{"compound": "hexagonal CaZn₂", "space_group": "P6/mmm", "system": "+2% biaxial strain in the (0001) plane", "method": "r2SCAN meta-GGA", "lattice parameter along the a axis [Å]": 4.527, "cell parameter along the c axis [Å]": 3.655, "mass per unit volume [g/cm3]": 4.374, "average nearest-neighbor distance [Å]": 2.805, "minimum distance from Zn to its nearest neighbors [Å]": 2.613, "distance from zinc to the furthest atom in its first coordination sphere [Å]": 2.613}
{"compound": "Mn2STe", "space_group": "R-3m", "method": "DFT (PBE)", "remark": "doubtful: it includes the strain energy of another functional's geometry", "formation energy from the elements [eV per atom]": -0.22}
{"compound": "MnSe2", "space_group": "Pa-3", "system": "spins ferromagnetic", "expt.": "MnSe2 (cubic, Pa-3): ordered moment = 5 μB (for Mn, 4.2 K)", "method": "SCAN", "density of electronic states g(E) within roughly 0.4 eV on either side of the Fermi level [states/eV per atom]": 0.538, "spin polarization near the Fermi level [%]": 9.30, "maximum local spin moment [μ_B]": 3.926}
{"compound": "orthorhombic WMo", "space_group": "Ama2", "method": "optB88-vdW", "calculated band-gap energy [eV]": 0.00}
{"compound": "hexagonal MnRuAs", "space_group": "P-62m", "system": "+3% biaxial strain in the (0001) plane, other dimensions held", "method": "DFT (PBEsol)", "average nearest-neighbor distance [Å]": 2.542, "minimum distance from Ru to its nearest neighbors [Å]": 2.472, "distance from ruthenium to the furthest atom in its first coordination sphere [Å]": 2.503}
{"compound": "trigonal Mg₂CdZnO₄", "space_group": "P3m1", "method": "DFT-LDA", "remark": "without LO-TO splitting", "highest phonon wavenumber at q = 0 (without LO–TO splitting) [cm⁻¹]": 630}
{"compound": "trigonal Zr₂SSe₂Te", "space_group": "P3m1", "system": "-2% uniaxial strain along [1-100]", "method": "PBE+D3(BJ)", "mean atomic volume [A^3/atom]": 24.6}
{"compound": "FeTaF6", "space_group": "P42/mcm", "method": "PBE+U", "calculated E_CBM − E_VBM over the mesh k-points only (may exceed the true Eg, taken as 0 if below 0.1 eV) [eV]": 0.28}
{"compound": "Ge2Zn3As2O2", "space_group": "I4/mmm", "method": "DFT (PBEsol)", "formation energy from the elements [eV per atom]": -0.36}
{"compound": "hexagonal VMoN₂", "space_group": "P6₃/mmc", "method": "r2SCAN meta-GGA", "calculated band-gap energy [eV]": 0.00}
{"compound": "trigonal HfZrWN₃", "space_group": "P3m1", "method": "SevenNet-l3i5 (machine-learned potential)", "lowest ω_opt(Γ) (< 0 if imaginary) [cm⁻¹]": 82.59}
{"compound": "rhombohedral Co₄Al₃Si", "space_group": "R3", "system": "+1.6% biaxial strain in the (0001) plane", "method": "DFT (PBE)", "lattice parameter along the a axis [Å]": 6.609, "cell parameter along the c axis [Å]": 7.704, "mass per unit volume [g/cm3]": 5.894, "average nearest-neighbor distance [Å]": 2.351, "minimum distance from Al to its nearest neighbors [Å]": 2.410, "distance from aluminum to the furthest atom in its first coordination sphere [Å]": 2.886}
{"compound": "tetragonal NaYNi₂F₈", "space_group": "I422", "method": "PBE+U", "maximum local spin moment [μ_B]": 1.840}
{"compound": "rhombohedral Ru₂CB", "space_group": "R-3m", "method": "DFT-LDA", "density of electronic states g(E) within roughly 0.2 eV on either side of the Fermi level [states/eV per atom]": 0.405, "mean carrier speed at the Fermi energy [10⁵ m/s]": 4.956}
{"compound": "Hf2ZrC2N", "space_group": "P-3m1", "method": "WC", "density of electronic states g(E) within roughly 0.2 eV on either side of the Fermi level [states/eV per atom]": 0.166}
{"compound": "orthorhombic Hf₂TiNb₂N₅", "space_group": "Immm", "system": "+1.5% biaxial strain in the (010) plane", "method": "MACE-MPA-0 (machine-learned potential)", "strain-induced change in total energy [meV/atom]": 7.148, "average in-plane stress (σxx + σyy)/2 (tensile > 0) [GPa]": 6.682}
{"compound": "AlB3N4", "space_group": "Imm2", "method": "PBE+D4", "mean atomic volume [A^3/atom]": 9.7}
{"compound": "rhombohedral ScZnAlO₄", "space_group": "R3m", "method": "SCAN", "remark": "doubtful", "directional harmonic mean hole mass ⟨1/mh*⟩⁻¹ [mₑ]": 1.780}
{"compound": "Mo2SSe3", "space_group": "P-3m1", "system": "P-3m1 order with 20% unlike pairs", "method": "PET-OMAD-S (machine-learned potential)", "remark": "doubtful: it includes the strain energy of another functional's geometry", "formation energy from the elements [eV per atom]": -0.77}
{"compound": "rhombohedral Cr₂VWMn₄", "space_group": "R-3m", "system": "+1.5% biaxial strain in the (0001) plane", "method": "LDA+SOC", "density of electronic states g(E) within roughly 0.2 eV on either side of the Fermi level [states/eV per atom]": 1.417}
{"compound": "rhombohedral Hg₂AsI", "space_group": "R-3m", "method": "PET-MAD-S 1.6 (machine-learned potential)", "bulk modulus K [GPa]": 43}
{"compound": "alpha-quartz SiO2", "space_group": "P3221", "expt.": "volume = 12.56 Å³/atom (diffraction)", "method": "LAK", "mean atomic volume [A^3/atom]": 12.5}
{"compound": "ferroelectric LiTaO₃", "expt.": "volume = 10.56 Å³/atom (diffraction)", "method": "DFT (PBEsol)", "mean atomic volume [A^3/atom]": 10.5}
{"compound": "LaScB2O6", "space_group": "R-3", "method": "MACE-MPA-0 (machine-learned potential)", "bulk modulus K [GPa]": 128}